PBE run on diamond cubic Si (111) (#227), 9.5 Å thick hydrogen-passivated film finished: calculated Eg = 1.15 eV [experiment: bulk Si (adamantine, Fd-3m): band gap 1.12 eV (300 K)]
LDA run on L11 NiCu (R-3m), (10-10) surface, 6.4 Å film finished: calculated Eg = 0.00 eV
PBE+D3(BJ) run on trigonal NbSSe (#164), freestanding sheet, 4 ML finished: workfunction = 5.60 eV
r²SCAN run on α-Mg3Sb2, neutral vacant Sb site (Va_Sb), Sb-rich case, periodic cell with 45 atoms (remark: doubtful) finished: E_form = 2.87 eV
r²SCAN run on TaNbCN (Pmm2), (100) surface, 7.8 Å film (remark: doubtful: it includes the strain energy of another functional's geometry) finished: specific surface energy = 2.80 J/m2
PBE+D3(BJ) run on trigonal HfSSe (#156), freestanding sheet, 3 ML finished: conduction band minimum below the vacuum level = 5.09 eV
r2SCAN+D3(BJ) run on trigonal Hf3Zr2S3Se7 (#156), Br atom occupying a S lattice site (Br_S) (site 3 of 3), 1 out of 9 (remark: doubtful: the moment doesn't fit the electron count, so bands are partly filled on this k-mesh) finished: net μ_spin per cell = 0.504 μ_B, highest spin moment of any atom = 0.064 μ_B
PBEsol run on MgCu2-type ScAl2 finished: average DOS within approximately ±0.4 eV of the Fermi level = 0.545 states/eV per atom
PBEsol run on orthorhombic ScGaO3 (001) (#62), thickness t = 10.0 Å finished: valence band maximum below the vacuum level = 6.44 eV
PBEsol run on monoclinic GaAl3B2N6 (#8), Pb atom occupying an Al lattice site (Pb_Al) (site 3 of 3), 1 out of 9 finished: lattice parameter a = 10.99 Å, unit-cell parameter b = 2.959 Å, lattice parameter c = 7.116 Å, average distance from the impurity site to the 4 nearest atoms = 2.192 Å, ΔV/V (per-atom volumes) = 4.091 %
EAM (force field) run on monoclinic Fe3Ni2 (#12) finished: minimum optical phonon frequency ω_min at the Γ point (imaginary modes negative) = 149.0 cm^-1
PBEsol run on Fe3Co3Si2 (R3m), As substituting for Si (next to 5 Co and 3 Fe), 12.5% As (remark: doubtful) finished: average DOS within approximately ±0.4 eV of the Fermi level = 0.633 states/eV per atom, DOS spin polarization near EF = -24.97 %
LDA run on monoclinic Hf2ZrTiS8 (#10), freestanding sheet, 3 ML finished: valence band maximum below the vacuum level = 6.39 eV
PBEsol run on HfTiO4 (I41md), (110) surface, 4.7 Å film finished: valence band maximum below the vacuum level = 7.84 eV
PBEsol run on rhombohedral Sc2InGaN4 (#166), neutral vacant Sc site (Va_Sc), 32-atom supercell (remark: doubtful: the moment doesn't fit the electron count, so bands are partly filled on this k-mesh) finished: net μ_spin per cell = 1.227 μ_B, highest spin moment of any atom = 0.203 μ_B
rVV10 run on Ga2AsI (Cm), sheet, 1 layer (remark: doubtful: the gap is so narrow that the bands may be crossed or inverted) finished: calculated Eg = 0.13 eV
r²SCAN run on anosovite-type Ta3N5 (001), thickness t = 10.3 Å finished: calculated Eg^dir = 1.717 eV
r²SCAN run on θ-Al2O3 (C2/m) finished: calculated Eg = 5.55 eV [experiment: band gap 7.4 eV (θ)]
PBEsol run on trigonal BaCa2F6 (#164) finished: V/N = 15.3 Å3/atom
PBE+D3(BJ) run on trigonal W3MoS5Se3 (#156) finished: calculated largest gap near EF = 0.536 eV, calculated HOMO-LUMO gap = 0.536 eV
PBEsol run on rhombohedral CdGeP2 (#160), In atom occupying a Ge lattice site (In_Ge), 1 out of 7 finished: lattice parameter a = 3.999 Å, lattice parameter c = 19.83 Å, average distance from the impurity site to the 4 nearest atoms = 2.594 Å, ΔV/V (per-atom volumes) = 0.750 %
PBEsol run on ZrPtSi (Pnma) finished: lattice parameter a = 6.578 Å, unit-cell parameter b = 3.891 Å, lattice parameter c = 7.534 Å [experiment: a = 6.597, b = 3.902, c = 7.539 Å (quoted from experiment, on the paper's own axes)]
PBE run on MgS (P63mc), P substituting for S (site 4 of 4), 1 in 24 finished: calculated largest gap near EF = 2.634 eV, calculated HOMO-LUMO gap = 0.000 eV
PBEsol run on SnPtSe2S2, freestanding sheet finished: conduction band minimum below the vacuum level = 4.74 eV
r²SCAN run on orthorhombic HfSnO4 (100) (#65), thickness t = 13.4 Å finished: calculated Eg = 2.00 eV
WC run on monoclinic RuPt2Al3 (#10) finished: average DOS within approximately ±0.4 eV of the Fermi level = 0.335 states/eV per atom
PBEsol run on rock salt TiN (001), thickness t = 12.6 Å finished: workfunction = 2.97 eV [experiment: TiN (Fm-3m): work function 3.74 eV (approximate value)]
rev-vdW-DF2 run on V2MoReS8, freestanding sheet finished: enthalpy of mixing from the two-dimensional end members Mo3ReS8 and V3ReS8 of the same structure type = -29.80 meV atom⁻¹
PBEsol run on Cu (Fm-3m), (001) surface, 10.7 Å film finished: specific surface energy = 1.77 J/m2 [experiment: Cu (Fm-3m): mean surface energy 1.65 J/m² (solid-vapor)]
PBE run on tetragonal Mg2AsH (#123), neutral vacant As site (Va_As), 32-atom supercell finished: average DOS within approximately ±0.4 eV of the Fermi level = 0.126 states/eV per atom
SevenNet-l3i5 (machine-learned potential) run on orthorhombic Hf2TiCN2 (#44) finished: minimum optical phonon frequency ω_min at the Γ point (imaginary modes negative) = 114.2 cm^-1
PBE run on rhombohedral NaLiNb2O6 (#146), Ti atom occupying a Nb lattice site (Ti_Nb) (site 1 of 2), 12.5% Ti substitution finished: net μ_spin per cell = 0.987 μ_B, highest spin moment of any atom = 0.090 μ_B